DFT results

r²SCAN predicts that K2YInO4 (space group P2/m) has a lowest optical phonon at the zone centre (negative if imaginary) of 107.2 cm⁻¹, a mean electronic relative permittivity of 3.495 and a long-wavelength refractive index (mean over directions) of 1.870.
GGA-PBEsol predicts that Hf2 O8 Sn1 Ti1 (space group Cmm2, orthorhombic) has a formation energy of -2.94 eV/atom.
GGA-PBEsol predicts that N3 Ta2 Ti1 (space group P6̄2c, hexagonal) (remark: without LO-TO splitting) has a highest zone-center phonon frequency of 732 cm-1.
GGA-PBEsol predicts that La3 Mg1 N1 (space group Pm3̄m, cubic) has a volume of 26.5 Å³/atom.
vdW-DF2 gives Al1 Au1 Ba1 Ga2 (space group Imm2, orthorhombic) a calculated band gap of 0.00 eV.
In the lab, SrTiO3 (Pm-3m) shows a volume of 11.85 Å³/atom (diffraction). MACE-MPA-0 (machine-learned potential) predicts that cubic SrTiO3 (space group Pm-3m) has a volume of 12.3 Å³/atom.
optB88-vdW gives Ba1 H1 Mg1 P1 (space group P3m1, trigonal) a calculated band gap of 1.91 eV.
As measured, unstrained Sn (I41/amd) has an electron–phonon coupling constant of 0.6 (by McMillan's formula, inverted McMillan formula from Tc and the Debye temperature). GGA-PBEsol gives white tin (Sn) (+2.4% (100) biaxial strain) an electron-phonon coupling constant λ of 0.924 and an electrons' mean free path at 300 K of 7.943 nm.
r²SCAN gives Hf2 Na2 O5 (space group C2/m, monoclinic) (uniaxially strained by -0.75% along [100]) a lattice constant a of 12.52 Å, a lattice constant b of 3.874 Å, a lattice constant c of 6.058 Å, a density of 5.475 g/cm³, a mean distance to the nearest neighbour of 2.015 Å and a shortest distance from O to its first shell of neighbours of 1.875 Å.
PET-MAD-S 1.6 (machine-learned potential) predicts that C2 In1 K1 O6 (space group R3̄, rhombohedral) has a volume of 13.2 Å³/atom.
GGA-PBEsol predicts that Ag2 Si1 Te4 Zn1 (space group I4̄2m, tetragonal) has a lowest optical phonon at the zone centre (negative if imaginary) of 35.19 cm⁻¹.
GGA-PBEsol predicts that hexagonal GaN (+2% (101̄0) biaxial strain) has an energy relative to the unstrained cell of 10.67 meV/atom and a mean in-plane stress, positive in tension of 7.322 GPa.
r²SCAN gives InAlGa2N3As (space group Pm) a mean distance from the N site to its 4 nearest neighbours of 2.057 Å.
DFT-LDA predicts that Br1 Cl2 Rb1 (space group R3̄m, rhombohedral) has a volume of 26.8 Å³/atom.
MS1 predicts that K3MgCdBiO6 (space group C2) (remark: doubtful) has a hole mass (harmonic mean over directions) of 2.052 m_e.
PET-MAD-S 1.6 (machine-learned potential) predicts that Al1 In1 Li2 S2 Se2 (space group C2, monoclinic) has a formation energy of -1.24 eV/atom.